Simulation summary

Calculations on intermetallic Ti$_2$AgAu (No. 10) (SL with (m, n) = (2, 2)) with LDA yield a DOS within ~0.4 eV of E$_F$ of 1.289 states/eV per atom and an electron spin polarization in an energy window around E$_F$ of 2.06 %.
Calculations on ScInTe2 (P-6m2) (4 + 4 superlattice) with PET-OMat-S (machine-learned potential) yield a mean atomic volume of 30.4 Å³/atom.
Calculations on IrGe (iridium germanide) (No. 194) with PET-OMat-S (machine-learned potential) yield a Voigt–Reuss–Hill shear modulus of 63.33 GPa, a Young's modulus E in the Hill approximation of 170.4 GPa, an elastic modulus C$_{11}$ of 216.3 GPa, an elastic modulus C$_{12}$ of 160.0 GPa, an elastic modulus C$_{13}$ of 132.5 GPa and an elastic modulus C$_{33}$ of 407.2 GPa.
Calculations on Ga4TeSeS2 (P3m1) (1:1 superlattice) with rev-vdW-DF2 (remark: doubtful: the gap is so narrow that the bands may be inverted) yield an electron effective mass of 0.13 mₑ.
Calculations on ZnCN$_2$ (No. 166) with rVV10 (remark: doubtful) yield a hole effective mass (harmonic mean over directions) of 0.906 mₑ.
Calculations on 3R-WS2 (R3m) with HSE06+D3(BJ) yield a calculated bandgap energy of 1.33 eV. Measurements on WS2 (R3m) find an optical gap of 2.07 eV (3R).
Calculations on intermetallic TaNbCo (No. 125) (SL with (m, n) = (2, 2)) with r2SCAN yield an E$_{form}$ of -0.15 eV/atom.
With r2SCAN, we obtain for SrGeN (No. 129) a D$_{calc}$ of 5.189 g/cm^3, an average distance from each atom to its closest neighbor of 2.072 angstrom, a lattice constant a of 3.871 angstrom, a c-axis length of 7.441 angstrom and a mean interatomic distance between strontium and its 5 nearest neighbouring atoms of 2.707 angstrom.
With PBEsol+SOC, we obtain for intermetallic FeNiZn$_4$Cd$_2$ (No. 123) a net magnetization of 0.27 μ_B/atom.
Calculations on M'-YTaO$_4$ (No. 13) with r2SCAN yield an E$_{form}$ of -3.60 eV/atom. When YTaO4 (P2/c) is measured, the formation enthalpy is -2067 kJ/mol (M' monoclinic, powder, 298 K, oxide melt solution calorimetry with literature oxide enthalpies).
Calculations on Co$_4$Ni$_4$N (cobalt nickel nitride) (No. 139) (SL with (m, n) = (1, 1)) with SOGGA yield a net magnetization of 0.83 μ_B/atom.
With evGW@r2SCAN, we obtain for MgZnSn2Sb4 (I-4) (1 + 1 superlattice) a calculated bandgap energy of 0.75 eV.
With r2SCAN, we obtain for CaYPd$_4$Si$_2$P$_2$ (No. 99) (SL with (m, n) = (1, 1)) (remark: doubtful: the k-mesh, or the interpolation on it, may be too coarse) a DOS within ~0.4 eV of E$_F$ of 0.397 states/eV per atom.
Calculations on cubic SrTiO3 (Pm-3m) with SOGGA yield a median photon energy of the optical transitions of 5.524 eV.
With r2SCAN, we obtain for AgAs2CuS2 (P2_1/c) (2:2 superlattice) a mean atomic volume of 21.2 Å³/atom.
With r2SCAN, we obtain for Ag3Sn (I4/mmm) a D$_{calc}$ of 9.722 g/cm^3, an average distance from each atom to its closest neighbor of 2.985 angstrom, a lattice constant a of 4.239 angstrom, a c-axis length of 8.407 angstrom and a mean interatomic distance between tin and its 12 nearest neighbouring atoms of 2.989 angstrom. When Ag3Sn (Cu3Ti type (oP8), Pmmn) is measured, the density is 9.93 g/cm³.